Computed values

1. Na3AuS2 (R32), on the lattice of Ag3AuS2: hybrid DFT (HSE06) (remark: doubtful: a control may not isolate what it is meant to, or may not be quite as described) calculated energy band gap 3.27 eV
2. HfS2O6 (No. 164): optB88-vdW volume 14.5 A^3/atom
3. FeCo2Pt4Ni (P2/m), -1% biaxial strain in the (100) plane: DFT (PBEsol) near-Fermi-level density of states (DOS, window half-width ≈ 0.2 eV) 1.134 states/eV per atom, near-EF spin polarization -55.03 %, largest local magnetic moment (spin contribution) 2.835 Bohr magnetons, E_strained − E_unstrained 3.521 meV per atom, average of the two in-plane principal stresses (tension taken as positive) -4.362 GPa
4. C18H12 (C2/c), at 1 GPa: DFT (LDA) conduction-band effective mass 1.15 m₀
5. MnCu4In3 (P3m1), on the lattice of AgCu4In3: DFT (r2SCAN) near-Fermi-level density of states (DOS, window half-width ≈ 0.2 eV) 0.363 states/eV per atom, near-EF spin polarization -6.84 %, largest local magnetic moment (spin contribution) 4.022 Bohr magnetons
6. Hf2PbC (P63/mmc): DFT (r2SCAN) ρ 13.38 g/cm3, average nearest-neighbour interatomic distance 2.491 Å, lattice parameter along the a axis 3.366 Å, unit-cell edge length c 14.57 Å, ⟨dNN⟩ (Pb site, 12-fold coordination) 3.248 Å; vs expt.: a = 3.358 Å (powder)
7. CaBi2S4 (No. 97): MACE-MPA-0 (machine-learned potential) C11 33.23 GPa, C12 41.95 GPa, C13 10.71 GPa, C33 99.76 GPa, C44 -33.59 GPa
8. Y3Au2Ag3 (No. 189): SevenNet-l3i5 (machine-learned potential) K0 74 GPa
9. C9H7N3OSe (No. 2): HSE06+D3 ρ 1.825 g/cm3, average nearest-neighbour interatomic distance 1.185 Å, lattice parameter along the a axis 6.615 Å, lattice parameter b 8.335 Å, unit-cell edge length c 9.245 Å, ⟨dNN⟩ (Se site, 2-fold coordination) 1.899 Å
10. InAl3P3As (No. 156), using the GaAl3P3As cell parameters: DFT (r2SCAN) C33 197.2 GPa, C44 34.09 GPa, isotropic Poisson ratio (VRH) 0.316, longitudinal acoustic velocity (polycrystalline average) 6.686 km s⁻¹, transverse wave speed cT in a polycrystalline solid 3.469 km s⁻¹, θD^el 418.9 K
11. Nb2MoSe6 (No. 12): r²SCAN+D3(BJ) enthalpy of formation -0.84 eV per atom
12. InGa3Tl4Se8 (P3m1), +1% biaxial strain in the (0001) plane: MACE-MPA-0+D3(BJ) (machine-learned potential) E_strained − E_unstrained 1.275 meV per atom, average of the two in-plane principal stresses (tension taken as positive) 0.709 GPa
13. Mg6TiO8 (No. 225), -1% uniaxial strain parallel to [001]: DFT (r2SCAN) direction-averaged hole mass mh (harmonic mean) 1.988 m₀, E_strained − E_unstrained 0.692 meV per atom, tension-positive uniaxial stress -2.252 GPa
14. Lu2C2N4O (No. 15): MACE-MPA-0 (machine-learned potential) enthalpy of formation -1.29 eV per atom
15. anatase-type ZrO2 (I41/amd): GW (G0W0 from PBEsol) calculated minimum direct energy gap 5.980 eV; vs expt.: ZrO2 (monoclinic, P21/c): smallest direct gap 5.3 eV (electron energy loss spectroscopy)
16. Ni5FeCo4 (P4/mmm), on the lattice of Mn5FeCo4: rev-vdW-DF2+SOC near-Fermi-level density of states (DOS, window half-width ≈ 0.2 eV) 1.747 states/eV per atom, largest local magnetic moment (spin contribution) 2.728 Bohr magnetons, largest magnitude of the atomic orbital moment μL 0.114 Bohr magnetons